First-principles data

crystal; space group; system; measured; theory; result
B2 VTc; -; -; -; r²SCAN; net magnetic moment μ 0.00 μ_B/atom
Cs2TlCl3; P-3m1; -; -; r2SCAN+rVV10; "ρ 5.01 g cm⁻³; formation energy with respect to competing phases 20 meV atom⁻¹; cohesive energy of the solid 3.25 eV atom⁻¹"
AcTaO4; Cmc2_1, #36; -; -; r²SCAN; formation energy -3.53 eV atom⁻¹
Mn4Co15Ga4Al14; R-3m, #166; -; -; r²SCAN; cell volume per atom 11.9 Å3/atom
ZnNiMnO4; Imma; start: r²SCAN; -; DFT (r2SCAN); Eg (r2SCAN starting point of G0W0) 0.35 eV
Y3CuGeSe7; P63; -; density = 5.773 g/cm³ (hexagonal, calculated from X-ray cell); HSE; "calculated direct gap Eg^dir 2.12 eV; ρ 5.68 g cm⁻³; formation energy with respect to competing phases 12 meV atom⁻¹"
MnCoIrSi; P42/mmc; -; -; r²SCAN; net magnetic moment μ 1.25 μ_B/atom
Ba3CoO5; I4/mcm, #140; -; -; r2SCAN+U; formation energy -2.40 eV atom⁻¹
thiophosphoryl trifluoride; Pnma, #62; -; -; r2SCAN+D4; lattice energy (E_latt) 33.8 kJ mol⁻¹
rubidium aluminium sulfate; P-3, #147; -; -; r2SCAN+rVV10; incompressibility 37 GPa
Ni3MnFe2O8; R-3m, #166; -; -; r2SCAN+U; "maximum local magnetic moment 3.68 μ_B; Js 0.08 T; energy advantage of parallel spin alignment over the best alternative arrangement -142 meV per magnetic atom"
Pb2OF4; C2/c; -; -; r²SCAN; formation energy -2.05 eV atom⁻¹
GaAlO3; R-3, #148; -; -; derived from r2SCAN and from AFQMC on cohesion (with the RPA's size correction); E_coh/V (AFQMC) 0.628 eV/Å³
LiEu2IrO6; P2_1/c, #14; -; -; GGA-PBE; net magnetic moment μ 1.00 μ_B/atom
Ca3Fe3O8; Cm, #8; double counting: following, kelvin: 600; -; PBEsol+DMFT at 600 K, paramagnetic; "DMFT band gap in the paramagnetic phase 0.5 eV; largest long-time local moment (z component, paramagnetic DMFT) 4.6 μ_B; largest equal-time local moment along one axis in DMFT 4.62 μ_B"
Ar2NaSbF6; Fm-3m, #225; -; -; r²SCAN; cell volume per atom 16.8 Å3/atom
Y2NiIr; Pmc2_1, #26; spin polarisation off; -; r²SCAN; formation energy -0.65 eV atom⁻¹
NaLiBeO2; Pbcm, #57; -; -; r2SCAN+rVV10; formation energy -2.19 eV atom⁻¹
Cs4Fe4O7F2; P321, #150; -; -; r²SCAN; "maximum local magnetic moment 3.50 μ_B; Js 0.00 T; energy advantage of parallel spin alignment over the best alternative arrangement -458 meV per magnetic atom"
MnFeSb; P4/nmm, #129; -; -; r2SCAN+rVV10; calculated band gap Eg 0.00 eV
CaLa2VO6; P2_1/c, #14; -; -; r2SCAN+U; formation energy -3.36 eV atom⁻¹
cesium tetraiodoaluminate; I-4, #82; -; -; r²SCAN; ion-clamped dielectric constant (r²SCAN) 3.43
Fe2Ir; I4/mmm; -; -; r²SCAN; formation energy -0.17 eV atom⁻¹
layered perovskite Sr2VO4; -; -; bulk modulus = 135 GPa (powder, Vinet fit); r2SCAN+rVV10; incompressibility 153 GPa
La2BeP4; I-42d, #122; -; -; r²SCAN; "ρ 4.50 g cm⁻³; formation energy with respect to competing phases 186 meV atom⁻¹; cohesive energy of the solid 4.63 eV atom⁻¹"
Co2NiPd; P4_2/mmc, #131; -; -; r²SCAN; cell volume per atom 11.9 Å3/atom
Cs2NiCl6; Fm-3m; -; -; r2SCAN+rVV10; cell volume per atom 28.1 Å3/atom
Cu3NbS4; I-42m; -; -; r2SCAN+rVV10; exfoliation energy 20.9 meV/Å^2
TlLuTe2; R3m, #160; -; -; r2SCAN+rVV10; formation energy -1.15 eV atom⁻¹
Rb3BP2; C2/c, #15; -; -; HSE; calculated direct gap Eg^dir 2.25 eV
caesium lithium tungstate; P2/c, #13; -; -; HSE; calculated band gap Eg 5.17 eV
UIr3B2; P6/mmm, #191; -; volume = 13.24 Å³/atom (diffraction); r²SCAN; cell volume per atom 13.5 Å3/atom